α-VIr (space group Cmmm) (+2.4% uniaxial strain along [010]) was studied in SG4, where its lowest optical-branch frequency at the BZ center (negative for an imaginary mode) equals 119.9 cm-1.
As measured, MgSiP2 (I-42d) has a volume of 20.65 Å³/atom (diffraction). chalcopyrite MgSiP2 (space group I-42d) was studied in PET-OMat-S (machine-learned potential), where its volume per atom equals 21.2 Å³ per atom.